Computed values

* CaTaNO2 in Pmc21, No. 26: r²SCAN density ρ 7.014 g cm⁻³, mean distance to the closest neighbouring atom 2.027 Å, cell parameter a 3.930 Å, cell parameter along the b axis 5.631 Å, c-axis lattice parameter 5.714 Å, average nearest-neighbor distance around Ca (CN = 12) 2.842 Å
* wolframite-type magnesium molybdate(001) surface, 4.9 Å thick film: r2SCAN+rVV10 calculated direct band gap 4.141 eV [measured: MgMoO4 (C2/m): optical gap 4.97 eV (the energy at which the edge's Urbach tails converge, from 100 to 500 K, by optical absorption, on a single crystal)]
* eta-manganese(II) nitride(101) surface, 8.2 Å thick film: PBEsol (remark: not the ground state; doubtful: the cells may be in different spin or electronic states, so their differences needn't come from the stated change) E_surf 1.62 J m-2
* FrLi2As, (010) film, about 14 Å thick (on the ordered crystal's own axes), with Na for the outermost Li: PBEsol electron affinity χ 1.78 eV
* Zr2TiPtSi4 (zirconium titanium platinum silicide) in Pm, No. 6, neutral Zr vacancy (15-fold site), periodic cell with 32 atoms: PBEsol average DOS within approximately ±0.4 eV of the Fermi level 0.532 states/eV per atom
* MgCd7Se6Te2 in C2, neutral Li interstitial, 32-atom cell, from the pure elements: r²SCAN E_f -0.03 eV
* SrCa3Zn2 intermetallic in P4mm, No. 99, Al dopant on a Zn site (next to 4 Ca and 4 Sr), substituted fraction x = 1/8: PBEsol substitutional energy 0.11 eV
* chalcopyrite copper gallium diselenide: HSE06 calculated largest energy gap near the Fermi level 1.370 eV, calculated ε(lowest unoccupied) − ε(highest occupied) 1.370 eV [measured: band gap 1.68 eV (bulk)]
* Sc2S3 (scandium(III) sulfide) in P-3m1, No. 164, 2D sheet, 1 layer thick: rev-vdW-DF2 direction-averaged hole mass mh (harmonic mean) 0.350 m_0
* Mg9LaY2 intermetallic in R-3m, No. 166, K dopant on a La site, substituted fraction x = 1/4: r²SCAN average DOS within approximately ±0.4 eV of the Fermi level 0.791 states/eV per atom
* HgZn2Te3 (mercury zinc telluride) in P3m1, No. 156: Stillinger-Weber (force field) polycrystalline shear modulus in the Voigt-Reuss-Hill approximation 18.12 GPa, E_VRH 48.42 GPa, elastic stiffness c11 79.51 GPa, elastic stiffness c12 38.39 GPa, elastic stiffness c13 33.67 GPa, elastic stiffness c33 72.93 GPa
* Si11C in P-4m2, neutral Si vacancy (site 4 of 6), 48-atom cell, Si-rich: PET-MAD-S 1.6 (machine-learned potential) E_f 3.45 eV
* MnCoFe6Ni16 intermetallic in Cmmm, No. 65: r²SCAN average nearest-neighbor distance around Co (CN = 12) 2.501 Å
* PtNi3Si4 (platinum nickel silicide) in P21/m, No. 11: HSE06 calculated band gap 0.00 eV
* W2AgCuAl8 intermetallic in P312, No. 149, Zr dopant on a W site (next to 9 Al and 3 Cu), substituted fraction x = 1/6: r2SCAN+SOC average DOS within approximately ±0.4 eV of the Fermi level 0.479 states/eV per atom
* V8Ru intermetallic in I4/mmm, No. 139, (110) slab, 12.6 Å thick film: r2SCAN+SOC E_surf 2.95 J m-2
* Ni6Cu7Al intermetallic in Amm2, No. 38, Zn dopant on a Ni site (site 1 of 6), 8.33% Zn-doped: r²SCAN average DOS within approximately ±0.4 eV of the Fermi level 0.724 states/eV per atom, spin polarization near the Fermi level -40.38 %, total magnetic moment per cell 3.786 μB, largest on-site spin moment 0.529 μB
* HfTaGe (hafnium tantalum germanide) in P4/nmm, No. 129, (101) slab, 10.2 Å thick film: r²SCAN average DOS within approximately ±0.2 eV of the Fermi level 0.759 states/eV per atom
* Zr4NiGa intermetallic in P4/mcc, No. 124: PBEsol largest normal-mode wavenumber at the simulation cell's Brillouin-zone center 241.6 cm-1
* Sr2Zn2HgAl intermetallic in P-6m2, No. 187: PET-MAD-S 1.6 (machine-learned potential) bulk modulus B 35 GPa
* Pt8Al intermetallic in I4/mmm, No. 139, (100) slab, 16.5 Å thick film: PET-OMat-S (machine-learned potential) E_surf 1.93 J m-2
* In4GaP4As(010) surface in Imm2, No. 44, 8.2 Å thick film: TASK electron affinity χ 3.44 eV
* Pt2NiCu5 intermetallic in R3m, No. 160: EAM (force field) (remark: without LO-TO splitting) maximum zone-center phonon frequency (no LO-TO splitting) 275 cm-1
* RuCu5 intermetallic in C2/m, No. 12: rMS-RPBEl average DOS within approximately ±0.2 eV of the Fermi level 0.481 states/eV per atom
* SrAu2SnS4 (strontium gold tin sulfide) in I222, No. 23: r²SCAN direction-averaged hole mass mh (harmonic mean) 0.674 m_0, polycrystalline shear modulus in the Voigt-Reuss-Hill approximation 6.42 GPa, E_VRH 17.88 GPa, VRH Poisson's ratio 0.391, polycrystalline P-wave velocity 2.480 km s⁻¹, S-wave velocity of the polycrystalline material 1.048 km s⁻¹
* CsRb3Cd2Sn2 intermetallic in Pm, No. 6, neutral Rb vacancy (site 1 of 3), periodic cell with 32 atoms: PBEsol (remark: doubtful: the moment doesn't fit the electron count, so bands are partly filled on this k-mesh) total magnetic moment per cell 0.741 μB, largest on-site spin moment 0.062 μB
* K2CdSnS4 in I-4, (100) surface, 10.9 Å film: r²SCAN electron affinity χ 3.75 eV
* MgHfPtPd intermetallic in F-43m, No. 216, (110) slab, 11.4 Å thick film: HSE06 work function Φ 4.06 eV
* ZrAuGa intermetallic in P-6m2, No. 187: r²SCAN calculated band gap 0.00 eV
* CoCu2 in P-6m2, (11-20) surface, 7.4 Å film: PBEsol E_surf 2.21 J m-2
* CoTi2Ge2 (cobalt titanium germanide) in P4/mbm, No. 127: PBEsol elastic stiffness c33 250.1 GPa, elastic stiffness c44 115.0 GPa, VRH Poisson's ratio 0.245, polycrystalline P-wave velocity 6.554 km s⁻¹, S-wave velocity of the polycrystalline material 3.809 km s⁻¹, elastic Debye temperature θD 517.8 K
* K2NaIrH6 (potassium sodium iridium hydride) in Fm-3m, No. 225, Pt dopant on an Ir site, substituted fraction x = 1/4: r²SCAN cell parameter a 8.066 Å, mean distance between the dopant and its 6 nearest neighbours 1.667 Å, relative change in mean atomic volume 1.714 %